Calculations on Hf2Ti2In [Pmmm] (+1% biaxial strain in the (001) plane) with DFT (PBEsol) yield a V/N of 19.7 Å³/atom. Calculations on triclinic C₁₀H₁₀Cl₂HgN₆O₂ [P-1] (under 4.5 GPa pressure) with r²SCAN+rVV10 yield a V/N of 9.2 Å³/atom. In experiments on C10H10Cl2HgN6O2 (P-1) at ambient pressure, the volume is 11.54 Å³/atom (298 K, diffraction). With DFT (r2SCAN), we obtain for tetragonal Ge₂NiPdPt₂ [P-4m2] a V/N of 14.5 Å³/atom. Calculations on Ru9Pt [P-6m2] (at 5 GPa) with DFT (PBEsol) yield a V/N of 13.3 Å³/atom. With OFR2, we obtain for NiAs-type ZrTe [P63/mmc] a V/N of 23.5 Å³/atom. When it is measured, the volume is 22.75 Å³/atom (diffraction). Calculations on Cu4SiGeTe6 [Cm] with DFT (r2SCAN) yield a V/N of 26.4 Å³/atom. Calculations on monoclinic Au₆CsFrSe₄ [C2/m] (ε_biax = +1.6% in the (010) plane) with DFT (r2SCAN) (remark: doubtful: it relaxed to a cell whose proportions differ from the given one's by over 8%) yield a V/N of 32.5 Å³/atom. With DFT (r2SCAN), we obtain for chalcopyrite AgInSe2 [I-42d] a V/N of 28.1 Å³/atom. In experiments on it, the volume is 27.00 Å³/atom (diffraction). Calculations on tetragonal FeMo₄Ti₅ [P4/mmm] with DFT (PBEsol) yield a V/N of 14.7 Å³/atom. With PET-OMat-S (machine-learned potential), we obtain for orthorhombic Ca₂FeP₂Ru₃Si₂ [Ima2] a V/N of 16.1 Å³/atom. With DFT (PBEsol), we obtain for UHg2 [P6/mmm] (+3.6% biaxial strain in the (0001) plane) a V/N of 22.9 Å³/atom. In experiments on unstrained UHg2 (P6/mmm), the volume is 23.00 Å³/atom (diffraction). With DFT (PBEsol), we obtain for Cs2AuBi [Cmcm] (+3% biaxial strain in the (001) plane) a V/N of 43.7 Å³/atom.